Calculated properties

ReGa in P213 by PET-OMat-S (machine-learned potential) -> V/N 15 A^3/atom
InAl2N3 in Imm2, +1% biaxial strain in the (010) plane by GAM -> V/N 12 A^3/atom
NiPtCu8 in P4/m by HSE06 -> V/N 12 A^3/atom
NbMo2 in Cmme by GGA-PBEsol -> V/N 16 A^3/atom
ZrRu2Sn in Fm-3m, -0.5% biaxial strain in the (001) plane by MACE-MPA-0 (machine-learned potential) -> V/N 17 A^3/atom
Na2YBiO4 in P2/m, at 2.5 GPa by r²SCAN+D3(BJ)-ATM -> V/N 14 A^3/atom
Ti3Mo2Ni in P4/mmm by PET-OMat-S (machine-learned potential) -> V/N 15 A^3/atom
YNiHgGe2 in I-4m2 by HSE06 -> V/N 19 A^3/atom
La4Pt2Cu3Ag3 in Fmm2 by BEEF-vdW (remark: doubtful: it relaxed to a cell whose proportions differ from the given one's by over 8%) -> V/N 24 A^3/atom
Cs2TeF4Br2 in I4/mmm by r²SCAN -> V/N 32 A^3/atom
ZrSi2C3 in Imm2 by PET-OMat-S (machine-learned potential) -> V/N 12 A^3/atom
B3P2Bi in P3m1 by r²SCAN+SOC -> V/N 14 A^3/atom
AuPbBi in F-43m by r²SCAN -> V/N 29 A^3/atom
SiS2 in Ibam, at 6 GPa by r²SCAN+D3(BJ) -> V/N 20 A^3/atom [experiment: SiS2 (I-42d) at ambient pressure: volume 21.34 Å³/atom (diffraction)]
TiPt2Se4Te2 in P-3m1, -2% uniaxial strain along [11-20] by rVV10 -> V/N 24 A^3/atom
NaLaSn2O6 in R3 by WC -> V/N 13 A^3/atom
AuAsTe4 in C2/m, at 3 GPa by r²SCAN -> V/N 26 A^3/atom
SnHfS4 in R3m by LDA -> V/N 21 A^3/atom
δ-Pd2Al3 by optB88-vdW -> V/N 16 A^3/atom
HfTi2Te6 in P-31m by r²SCAN+rVV10 -> V/N 28 A^3/atom
La2P in Pnnm by PET-OMat-S (machine-learned potential) -> V/N 33 A^3/atom
Ba10SrLa in I4/mmm by GGA-PBEsol -> V/N 55 A^3/atom
stannite Cu2CdGeTe4 by rev-vdW-DF2 -> V/N 29 A^3/atom
AlB2N3 in Cm, at 12 GPa by LDA -> V/N 8 A^3/atom
K3RbSr4Bi4 in I4mm by r²SCAN -> V/N 47 A^3/atom
IrSnSe4 in P-1 by rVV10 -> V/N 24 A^3/atom
LuO2 in P-1 by HSE06 -> V/N 13 A^3/atom
LaPdGeC in P4/nmm by r²SCAN -> V/N 18 A^3/atom
InGa2Al in P4/mmm by GGA-PBEsol -> V/N 19 A^3/atom
NiCuIn4 in P4/mmm by GGA-PBEsol -> V/N 20 A^3/atom
Mn3Pt in P63/mmc by HSE12s (remark: doubtful: a missing or small moment may come from starting with too little spin, or none) -> V/N 11 A^3/atom [experiment: Mn3Pt (Pm-3m): volume 14.08 Å³/atom (diffraction)]
RbCd4P2Sb in R-3m by rev-vdW-DF2 -> V/N 28 A^3/atom